orthorhombic ordered In0.8Ga0.2As0.6Sb0.4 (Imm2), (010) biaxial strain, ε = +0.75% by PET-OMat-S (machine-learned potential) → cell volume per atom 25.3 Å³/atom
monoclinic CoPdNi4 (C2/m), -3% [100] uniaxial strain by EAM (force field) → cell volume per atom 11.6 Å³/atom
Mg4ZnS5 (R3m) by PET-OMAD-S (machine-learned potential) → cell volume per atom 21.8 Å³/atom
AlNbCN (P-6m2) by PET-MAD-S 1.6 (machine-learned potential) → cell volume per atom 9.9 Å³/atom
trigonal Ga5AlAs4Sb2 (P3m1), (0001) biaxial strain, ε = -1.2% by PBEsol → cell volume per atom 24.2 Å³/atom
monoclinic SO2 (sulphur dioxide) (P21), external pressure of 0.5 GPa by HSE06+D3 → cell volume per atom 18.2 Å³/atom; vs observed: SO2 (Aea2) at ambient pressure: volume 18.45 Å³/atom (143 K, diffraction)
trigonal TaTi2O6 (P312) by PBEsol → cell volume per atom 10.7 Å³/atom
rhombohedral ordered HgSe0.8Te0.2 (R3m) by PBEsol → cell volume per atom 30.1 Å³/atom